Computed values

r2SCAN+D3(BJ) predicts that Sr2Bi2O5 (space group P21/m) has a calculated largest eigenvalue gap in the neighborhood of the Fermi level of 2.682 eV and a calculated energy of the lowest unoccupied state relative to the highest occupied state of 2.682 eV.
LAK gives MgZnSe2 (space group P1) a calculated largest eigenvalue gap in the neighborhood of the Fermi level of 2.852 eV and a calculated energy of the lowest unoccupied state relative to the highest occupied state of 2.852 eV.
DD-r2SCANH predicts that Tl3SeI (space group P6_3/mmc) has a calculated largest eigenvalue gap in the neighborhood of the Fermi level of 2.033 eV and a calculated energy of the lowest unoccupied state relative to the highest occupied state of 2.033 eV.
HSE predicts that Ga8P5As3 (space group R3m) has a calculated largest eigenvalue gap in the neighborhood of the Fermi level of 1.819 eV and a calculated energy of the lowest unoccupied state relative to the highest occupied state of 1.819 eV.
HSE gives a Te-for-Cu substitution (Te_Cu) in copper(I) tetracyanoborate (space group P-43m) (1 out of 4) a calculated largest eigenvalue gap in the neighborhood of the Fermi level of 1.973 eV, a calculated energy of the lowest unoccupied state relative to the highest occupied state of 1.717 eV, a net spin magnetic moment per cell of 1 Bohr magnetons and a largest atomic spin magnetic moment of 0.330 Bohr magnetons.
GGA-PBEsol gives neutral interstitial Ga (Ga_i) in In2Ga3N5 (space group I-4m2) (supercell of 50 atoms) (remark: doubtful) a calculated largest eigenvalue gap in the neighborhood of the Fermi level of 0.367 eV. Measurements on In2Ga3N5 (alloy, P63mc) find a band gap of 2.05 eV (film, optical transmission).
HSE predicts that In2Al3Sb5 (space group Cm) has a calculated largest eigenvalue gap in the neighborhood of the Fermi level of 1.241 eV and a calculated energy of the lowest unoccupied state relative to the highest occupied state of 1.241 eV.
GW (G₀W₀@r2SCAN) predicts that a neutral vacant Hf site (Va_Hf) (site 1 of 2) in Hf3PtSe8 (space group C2/m) (supercell of 36 atoms) (remark: doubtful) has a calculated largest eigenvalue gap in the neighborhood of the Fermi level of 0.725 eV.
GGA-PBEsol gives Zn3Ga2Se6 (space group R3) a calculated largest eigenvalue gap in the neighborhood of the Fermi level of 1.177 eV and a calculated energy of the lowest unoccupied state relative to the highest occupied state of 1.177 eV.
DD-RSH-CAM gives neutral antisite Se on the S sublattice (Se_S) (site 2 of 2) in Hf3ZrS2Se6 (space group P3m1) (supercell of 36 atoms) a calculated largest eigenvalue gap in the neighborhood of the Fermi level of 1.128 eV and a calculated energy of the lowest unoccupied state relative to the highest occupied state of 1.128 eV.
HSE predicts that a C-for-B substitution (C_B) in chalcopyrite CuBS2 (1 out of 10) has a calculated largest eigenvalue gap in the neighborhood of the Fermi level of 1.421 eV, a calculated energy of the lowest unoccupied state relative to the highest occupied state of 0.812 eV, a net spin magnetic moment per cell of 1 Bohr magnetons and a largest atomic spin magnetic moment of 0.164 Bohr magnetons. Measurements on undoped CuBS2 (I-42d) find a band gap of 3.61 eV (powder, UV-Vis diffuse reflectance).
PBEsol+D3(BJ) gives sodium gallate (space group I-42d) a calculated largest eigenvalue gap in the neighborhood of the Fermi level of 2.675 eV and a calculated energy of the lowest unoccupied state relative to the highest occupied state of 2.675 eV.
HSE gives a F-for-O substitution (F_O) in cubic cadmium peroxide (1 out of 16) a calculated largest eigenvalue gap in the neighborhood of the Fermi level of 3.062 eV and a calculated energy of the lowest unoccupied state relative to the highest occupied state of 0.000 eV.
HSE predicts that an In-for-Zr substitution (In_Zr) in Rb2ZrCl4Br2 (space group I4/m) (1 out of 4) has a calculated largest eigenvalue gap in the neighborhood of the Fermi level of 4.078 eV and a largest atomic spin magnetic moment of 0.144 Bohr magnetons. Experiment gives undoped Rb2ZrCl4Br2 (alloy, Fm-3m) an optical gap of 3.78 eV (optical band gap).
DD-r2SCANH predicts that Cl substituting for Se (site 3 of 4) in SiSe2 (space group P21/c) (1 in 32) has a calculated largest eigenvalue gap in the neighborhood of the Fermi level of 2.297 eV, a calculated energy of the lowest unoccupied state relative to the highest occupied state of 2.297 eV, a net spin magnetic moment per cell of 1 Bohr magnetons and a largest atomic spin magnetic moment of 0.256 Bohr magnetons. In experiments on undoped SiSe2 (phase not stated), the band gap is 2.4 eV.
SG4 gives Pb7SSe2Te4 (space group P1) a calculated largest eigenvalue gap in the neighborhood of the Fermi level of 0.290 eV and a calculated energy of the lowest unoccupied state relative to the highest occupied state of 0.290 eV.